First-principles data

Crystal & Symmetry & Case & experiment & Theory & Remark & Result \\
\hline
Ti8Ta & I4/mmm & (100) surface, 8.7 Å film & - & r²SCAN+D3(BJ) & - & work function 3.25 eV \\
Ru₃Co₂Ni & P3m1, No. 156 & - & - & MACE-MPA-0 (machine-learned potential) & without LO-TO splitting & highest phonon wavenumber at q = 0 (without LO–TO splitting) 251 1/cm \\
Co₂₁Ga₂B₆ & Fm3̄m, No. 225 & nickel atom occupying a cobalt lattice site (next to 2 B), on 1 of 21 sublattice sites & - & PBEsol & - & DOS within ~0.4 eV of EF 1.161 states/eV per atom; spin polarisation of the electronic states near the Fermi level -38.54 %; net spin magnetization integrated over the cell 18.69 μB; largest single-site spin moment (m_max) 1.568 μB \\
BeCdSnPbAs4 & I-4 & - & - & PBEsol+D3 & doubtful: it includes the strain energy of another functional's geometry & ΔH_mix relative to BeCdSn₂As₄ (I4̄2m) and BeCdPb₂As₄ (I4̄2m) -0.195 meV atom⁻¹ \\
Y₂Ag₂Mg₂Ga & Cm, No. 8 & - & - & PBEsol & - & longitudinal sound velocity vl (polycrystalline) 4.241 km s⁻¹; S-wave velocity of the polycrystalline material 2.135 km s⁻¹; θD from the mean sound velocity 257.0 K \\
ordered Sc₀.₁₂₅Ga₀.₅Al₀.₃₇₅N & Cm, No. 8 & silicon atom occupying a gallium lattice site (site 4 of 4), on 1 of 8 sublattice sites & - & r2SCAN & - & net spin magnetization integrated over the cell 0.958 μB; largest single-site spin moment (m_max) 0.147 μB \\
Cs2PbCl2I2 & I4/mmm & - & optical gap 3.01 eV (diffuse reflectance) & optB88-vdW & - & calculated band gap Eg 2.41 eV \\
NiAl₁₂ & Im3̄, No. 204 & - & - & BEEF-vdW & - & DOS within ~0.4 eV of EF 0.399 states/eV per atom \\
Mn₂NiAl₃ & P4/mmm, No. 123 & (101) surface plane, 8.0 Å slab & - & HISS & - & magnetic moment 1.29 Bohr magnetons per atom \\
Cd3HgS3Se & Cm & - & - & HSE06 & - & closest atom–atom distance 2.545 angstrom \\
MnCoSb & Fm-3m & - & a = 11.73 Å (cubic Co2MnSb/MnSb superstructure with doubled cell, powder, X-ray diffraction) & PBEsol & - & unit cell dimension a 11.38 angstrom \\
Li₄CuCl₅ & R3m, No. 160 & - & - & PET-OMat-S+D3(BJ) (machine-learned potential) & - & elastic constant C44 7.56 GPa; Poisson's ratio (Hill) 0.379 \\